Simulation summary

compound & symmetry & case & method & remark & result & observed \\
\hline
monoclinic Zr$_{2}$Ti$_{2}$NbN$_{5}$ (zirconium titanium niobium nitride) & C2/m & (001) in-plane biaxial strain of -1% & DFT-PBEsol & - & density of states within about 0.2 eV of the Fermi energy 0.379 states/eV per atom; ΔE vs. the undeformed cell 3.813 meV atom⁻¹; average in-plane normal stress (+ tensile, − compressive) -5.738 GPa & - \\
orthorhombic MgPt$_{3}$O$_{6}$ (magnesium platinum oxide) & Cmmm & - & DFT-PBEsol & - & formation energy per atom -1.0 eV atom⁻¹ & - \\
MgW & Cmmm & -3% biaxial strain in the (010) plane & DFT-PBEsol & - & lowest zone-center optical phonon frequency (negative if imaginary) 99.46 cm-1 & - \\
VPd3Ni2SiGe2 & Pm & +2.4% biaxial strain in the (001) plane & DFT-PBEsol & - & total magnetic moment per atom 0.1 Bohr magnetons per atom & - \\
hexagonal intermetallic CoCuAl$_{2}$ & P$\bar{6}$m2 & - & DFT-PBE & without LO-TO splitting & maximum zone-center phonon frequency (no LO-TO splitting) 354 cm-1 & - \\
tetragonal NaO$_{3}$Sb & P4/mbm & - & DFT-PBE & - & electron effective mass 0.38 m0 & - \\
rhombohedral intermetallic PdCoNi$_{6}$ & R$\bar{3}$m & - & DFT-r2SCAN & - & total magnetic moment per atom 0.8 Bohr magnetons per atom & - \\
calcite-type AlBO$_{3}$ & - & - & GW (G0W0 from PBE) & - & calculated direct band gap 8.640 eV & - \\
cubic PtPdSi (platinum palladium silicide) & F$\bar{4}$3m & - & DFT-PBE & - & ρ 11.57 g/cc; average distance from each atom to its closest neighbor 2.486 Å; a-axis length 5.741 Å; average distance from the Pd site to its 4 nearest neighbors 2.486 Å & - \\
trigonal GaAlN$_{2}$ (gallium aluminum nitride) & P3m1 & (0001) in-plane biaxial strain of -1.2% & DFT-PBE & - & electron effective mass 0.24 m0 & - \\
tetragonal Li$_{4}$MoO$_{4}$ (lithium molybdenum oxide) & I4/m & - & DFT-PBE & - & formation energy per atom -1.9 eV atom⁻¹ & - \\
rhombohedral Ta$_{2}$Nb$_{3}$P$_{5}$ (tantalum niobium phosphide) & R$\bar{3}$m & - & PET-OMAD-S (machine-learned potential) & - & atomic volume 16 Å³ per atom & - \\
HfGe4SiN8 & C2/m & -2.25% uniaxial strain along [001], other dimensions held & HSE06@PBE & - & calculated direct band gap 2.297 eV & - \\
cubic InP & F$\bar{4}$3m & - & revPBE & - & hole conductivity effective mass (directional harmonic mean) 0.095 m0 & hole mass = 0.56 m_e (300 K) \\
MnNiTe2 & R-3m & - & optB88-vdW & doubtful & density of states within about 0.2 eV of the Fermi energy 0.461 states/eV per atom; mean carrier speed at the Fermi energy 4.616 10⁵ m/s; spin polarization ratio near the Fermi energy 30.18 %; largest local magnetic moment (spin contribution) 3.760 μ_B & - \\
orthorhombic Cu$_{3}$In$_{3}$Sb$_{2}$ (copper indium antimonide) & Pmm2 & - & TPSS & - & density of states within about 0.2 eV of the Fermi energy 0.389 states/eV per atom & - \\
triclinic AlGa$_{3}$P$_{6}$Sb$_{2}$ & P1 & - & PET-OMat-S (machine-learned potential) & - & lowest zone-center optical phonon frequency (negative if imaginary) 48.41 cm-1 & - \\
PbSn & Pm-3m & - & DFT-r2SCAN & doubtful & mean carrier speed at the Fermi energy 12.05 10⁵ m/s; ΔE (vs. P4/mmm phase) -4.59 meV atom⁻¹ & - \\
orthorhombic NiVAs$_{2}$ (nickel vanadium arsenide) & Pmn2$_{1}$ & +0.8% [100] uniaxial strain & DFT-PBE & - & total magnetic moment per atom 0.2 Bohr magnetons per atom & - \\
tetragonal Sc$_{2}$AlN$_{3}$ (scandium aluminum nitride) & I$\bar{4}$m2 & - & DFT-PBEsol & - & atomic volume 13 Å³ per atom & - \\
hexagonal CdS (cadmium sulfide) & P6$_{3}$mc & keeping the CdSe lattice & DFT-PBE & - & VRH shear modulus G 17.91 GPa; modulus of elasticity (Hill average) 44.05 GPa; C$_{11}$ 52.83 GPa; C$_{12}$ 16.98 GPa; C$_{13}$ 12.36 GPa & unstrained CdS (P63mc): C11 = 90.7 GPa; unstrained CdS (greenockite, P63mc): C13 = 47.3 GPa (single crystal, 298 K); unstrained CdS (hexagonal, P63mc): shear modulus = 15 GPa (293 K, polycrystal average from single-crystal data), Young's modulus = 42 GPa (293 K, polycrystal average from single-crystal data); unstrained CdS (wurtzite, P63mc): C12 = 58.1 GPa (300 K) \\
cubic Te & Pm$\bar{3}$m & under +4.5% shear between [110] and [001] & DFT-PBE & doubtful: the differences between the cells may be largely numerical noise or rounding & density of states within about 0.2 eV of the Fermi energy 0.599 states/eV per atom & - \\
brownmillerite In$_{2}$O$_{5}$Sr$_{2}$ & - & -1% [001] uniaxial strain & SevenNet-l3i5 (machine-learned potential) & - & atomic volume 16 Å³ per atom & unstrained In2O5Sr2 (Ima2): volume = 15.46 Å³/atom (diffraction) \\
calcite-type BO$_{3}$V & - & (0001) in-plane biaxial strain of +1% & revPBE & - & density of states within about 0.2 eV of the Fermi energy 0.425 states/eV per atom; spin polarization ratio near the Fermi energy 100 %; largest local magnetic moment (spin contribution) 1.877 μ_B & - \\
TiWTaC3 & P3m1 & -0.5% biaxial strain in the (0001) plane & DFT-PBEsol & - & calculated bandgap 0.0 eV & - \\
LiBiO3 & R-3c & - & SevenNet-0+D3(BJ) (machine-learned potential) & - & VRH shear modulus G 51.61 GPa; modulus of elasticity (Hill average) 132.5 GPa; C$_{11}$ 183.9 GPa; C$_{12}$ 78.06 GPa; C$_{13}$ 70.13 GPa; C$_{33}$ 130.6 GPa & - \\
rhombohedral Sb & R$\bar{3}$m & (0001) in-plane biaxial strain of +1% & PBE+D3 & without LO-TO splitting & maximum zone-center phonon frequency (no LO-TO splitting) 142 cm-1 & Sb (R-3m): highest zone-centre phonon = 150 cm⁻¹ (at room temperature, by Raman spectroscopy, on crystalline antimony of 99.999% purity) \\
rhombohedral Co$_{2}$FP & R$\bar{3}$m & - & DFT-PBE & - & density of states within about 0.2 eV of the Fermi energy 0.703 states/eV per atom; mean carrier speed at the Fermi energy 2.676 10⁵ m/s & - \\
1T-HfS2 & P-3m1 & +3% biaxial strain in the (0001) plane & PBE+D3(BJ) & - & calculated bandgap 1.0 eV & unstrained HfS2 (P-3m1): band gap = 1.96 eV \\
tetragonal MgSnS$_{2}$ (magnesium tin sulfide) & P4/nmm & pressurized to 6 GPa & GLLB-SC & - & hole conductivity effective mass (directional harmonic mean) 0.726 m0 & - \\
Zn2SeTe & Amm2 & - & DFT-HSE06 & - & calculated bandgap 0.0 eV & ZnSe0.5Te0.5 (alloy, F-43m): band gap = 2.12 eV \\
Co2P & Fm-3m & - & DFT-PBEsol & - & density of states within about 0.2 eV of the Fermi energy 0.536 states/eV per atom; mean carrier speed at the Fermi energy 4.888 10⁵ m/s; VRH shear modulus G 117.4 GPa; modulus of elasticity (Hill average) 304.2 GPa; C$_{11}$ 464.9 GPa; C$_{12}$ 139.3 GPa & - \\